Task: estimate the DFT (PBE) result for TiNbMo₂ (Imm2).
Answer: mean density of states in a window of roughly ±0.2 eV centred on E_F 0.884 states/eV per atom

Q: What does DFT-LDA give for iron carbonate (FeCO₃) (R-3c) (P = 5 GPa)?
A: The mean density of states in a window of roughly ±0.2 eV centred on E_F is 0.855 states/eV per atom, the spin polarisation near the Fermi level is -100 % and the maximum spin magnetic moment on a single atom is 3.517 μ_B.
Measurements on FeCO3 (calcite type, R-3c) at ambient pressure find an ordered moment of 5 μB (for Fe, neutron diffraction).

Task: estimate the PBE+D3(BJ) result for ReSSe (P-6m2).
Answer: mean density of states in a window of roughly ±0.2 eV centred on E_F 0.849 states/eV per atom, Voigt–Reuss–Hill shear modulus 31.31 GPa, modulus of elasticity (Hill average) 73.01 GPa, C11 86.43 GPa, C12 -9.23 GPa and C13 26.21 GPa

Task: estimate the MS2 result for Nb₆CoCu (Pm-3) (remark: doubtful: the average over energy may be far from the value at the Fermi level itself, and can even change the other way).
Answer: mean density of states in a window of roughly ±0.2 eV centred on E_F 0.890 states/eV per atom

Task: estimate the DFT (PBE) result for Au₂CuSn (P-6m2).
Answer: mean density of states in a window of roughly ±0.2 eV centred on E_F 0.346 states/eV per atom and avg. Fermi velocity v_F 9.334 10⁵ m/s

Task: estimate the r2SCAN meta-GGA result for MoAs2 (C2/m) (+5.4% shear strain between [001] and [010]).
Answer: mean density of states in a window of roughly ±0.2 eV centred on E_F 0.312 states/eV per atom, E_strained − E_unstrained 11.52 meV/atom and τ_shear 3.980 GPa

Q: What does DFT (PBEsol) give for Pd₂Ni₂PtSi₃ (Pm)?
A: The mean density of states in a window of roughly ±0.2 eV centred on E_F is 0.463 states/eV per atom.

Q: What does DFT (PBEsol) give for Mn2IrCo (C2/m) (remark: not the ground state)?
A: The mean density of states in a window of roughly ±0.2 eV centred on E_F is 1.464 states/eV per atom, the avg. Fermi velocity v_F is 2.814 10⁵ m/s, the spin polarisation near the Fermi level is -9.51 % and the maximum spin magnetic moment on a single atom is 0.434 μ_B.

Q: What does DFT (PBEsol) give for TaNbS₂F₄ (P4/mmm) (uniaxially strained by -3% along [100], zero transverse strain)?
A: The mean density of states in a window of roughly ±0.2 eV centred on E_F is 0.406 states/eV per atom, the E_strained − E_unstrained is 16.91 meV/atom and the uniaxial stress (+ tensile, − compressive) is -9.598 GPa.

Task: estimate the PBE+D3 result for Au₃AgIn (P3m1) ((0001) in-plane biaxial strain of +1%).
Answer: mean density of states in a window of roughly ±0.2 eV centred on E_F 0.327 states/eV per atom, E_strained − E_unstrained 1.524 meV/atom and mean biaxial stress (tension positive) 1.248 GPa

Q: What does revPBE give for GeZrCSn (Pmm2)?
A: The mean density of states in a window of roughly ±0.2 eV centred on E_F is 0.458 states/eV per atom and the avg. Fermi velocity v_F is 4.673 10⁵ m/s.

Q: What does r2SCAN meta-GGA give for Ti2WNiSi4 (Pm)?
A: The mean density of states in a window of roughly ±0.2 eV centred on E_F is 0.433 states/eV per atom.

Task: estimate the DFT (PBE) result for Co2FeSi (Fm-3m).
Answer: mean density of states in a window of roughly ±0.2 eV centred on E_F 0.869 states/eV per atom, avg. Fermi velocity v_F 2.739 10⁵ m/s, spin polarisation near the Fermi level -57.90 % and maximum spin magnetic moment on a single atom 2.651 μ_B
In experiments on it, the ordered moment is 2.6 μB (L2_1 full Heusler, for Fe, 300 K, XMCD at L2).

Q: What does DFT (PBE) give for Pt₂ZnCoO₄ (P2/m) ((100) in-plane biaxial strain of -3%)?
A: The mean density of states in a window of roughly ±0.2 eV centred on E_F is 0.598 states/eV per atom, the E_strained − E_unstrained is 24.97 meV/atom and the mean biaxial stress (tension positive) is -11.98 GPa.

Task: estimate the DFT-LDA result for GeSi₄C₄Sn (P3m1) (P = 4 GPa).
Answer: mean density of states in a window of roughly ±0.2 eV centred on E_F 0.195 states/eV per atom

Q: What does DFT-LDA give for hcp gold (P6₃/mmc)?
A: The mean density of states in a window of roughly ±0.2 eV centred on E_F is 0.297 states/eV per atom and the avg. Fermi velocity v_F is 12.94 10⁵ m/s.